With MACE-MPA-0 (machine-learned potential), we obtain for Na2InScO4 [P-3m1, #164] (remark: without LO-TO splitting) an ω_max(Γ) of 584 cm^-1.
Calculations on NaCuI2O6 [Pc] with MACE-MPA-0 (machine-learned potential) (remark: without LO-TO splitting) yield an ω_max(Γ) of 748 cm^-1.
With PBEsol, we obtain for InGaAl2N4 [P-42m] (remark: without LO-TO splitting) an ω_max(Γ) of 670 cm^-1.
With LDA, we obtain for K2AgBr3 [P-3m1, #164] (remark: without LO-TO splitting) an ω_max(Γ) of 176 cm^-1.
Calculations on KYSn2O6 [I-42m, #121] with MACE-MPA-0 (machine-learned potential) (remark: without LO-TO splitting) yield an ω_max(Γ) of 703 cm^-1.
Calculations on LaLuAl2O6 [I-42m, #121] (at 3 GPa) with PBE (remark: without LO-TO splitting) yield an ω_max(Γ) of 752 cm^-1.
Calculations on NbW3 [Cmmm, #65] with SevenNet-0 (machine-learned potential) (remark: without LO-TO splitting) yield an ω_max(Γ) of 195 cm^-1.
With r2SCAN, we obtain for Th2Pd [I4/mcm, #140] (remark: without LO-TO splitting) an ω_max(Γ) of 134 cm^-1.
With GFN1-xTB (tight binding), we obtain for GeSi3 [R3m, #160] (-1.5% biaxial strain in the (0001) plane) (remark: without LO-TO splitting) an ω_max(Γ) of 465 cm^-1. As measured, Si0.75Ge0.25 (diamond-type random alloy, Fd-3m) has a highest zone-centre phonon of 502 cm⁻¹ (film, 300 K, Raman scattering).
Calculations on Li2AuSn [F-43m, #216] with PBE+D3(BJ) (remark: without LO-TO splitting) yield an ω_max(Γ) of 353 cm^-1.
Calculations on O3-sodium cobalt oxide [R-3m, #166] with PBEsol (remark: without LO-TO splitting) yield an ω_max(Γ) of 577 cm^-1. In the lab, NaCoO2 (R-3m) shows a highest zone-centre phonon of 586.4 cm⁻¹ (alpha, three-layer hexagonal cell, powder, 300 K, Raman).
Calculations on GaAlO3 [R-3c, #167] with PBEsol (remark: without LO-TO splitting) yield an ω_max(Γ) of 711 cm^-1.
Calculations on SnPbSi6 [R3m] with PBE (remark: without LO-TO splitting) yield an ω_max(Γ) of 430 cm^-1.
Calculations on CaCrO4 [I41/amd] (+0.75% biaxial strain in the (001) plane) with PBE (remark: without LO-TO splitting) yield an ω_max(Γ) of 911 cm^-1.
Calculations on Cd2SeTe [R3m, #160] with PET-OMAD-S (machine-learned potential) (remark: without LO-TO splitting) yield an ω_max(Γ) of 173 cm^-1.
With PBE, we obtain for a sheet of Ge2NBr (remark: without LO-TO splitting) an ω_max(Γ) of 640 cm^-1.
Calculations on rubidium auride [Pm-3m, #221] (on the lattice of CsAu) with r2SCAN (remark: without LO-TO splitting) yield an ω_max(Γ) of 52 cm^-1.
With PET-MAD-S 1.6 (machine-learned potential), we obtain for GaAlAsSb [Pmm2, #25] (on the lattice of GaAlPSb) (remark: without LO-TO splitting) an ω_max(Γ) of 367 cm^-1.
With PBEsol, we obtain for cubic perovskite strontium hafnium sulfide (remark: without LO-TO splitting) an ω_max(Γ) of 365 cm^-1.
With rSCAN, we obtain for SiGe [Pmma, #51] (-3% biaxial strain in the (010) plane, other dimensions held) (remark: without LO-TO splitting) an ω_max(Γ) of 531 cm^-1. In the lab, Si0.5Ge0.5 (diamond-type random alloy, Fd-3m) shows a highest zone-centre phonon of 490 cm⁻¹ (film, 300 K, Raman scattering).
With PET-MAD-S 1.6 (machine-learned potential), we obtain for InAlSbAs [R3m, #160] (on the lattice of InGaSbAs) (remark: without LO-TO splitting) an ω_max(Γ) of 314 cm^-1.
Calculations on Ge3Si3N8 [R-3m, #166] with PET-MAD-S 1.6 (machine-learned potential) (remark: without LO-TO splitting) yield an ω_max(Γ) of 913 cm^-1.
With PBEsol, we obtain for hexagonal chromium disilicide (remark: without LO-TO splitting) an ω_max(Γ) of 482 cm^-1. Experimentally, it has a highest zone-centre phonon of 456 cm⁻¹ (single crystal, 295 K, circularly polarised Raman).
Calculations on Cu2Co3Ni3 [P-4m2, #115] with EAM (force field) (remark: without LO-TO splitting) yield an ω_max(Γ) of 310 cm^-1.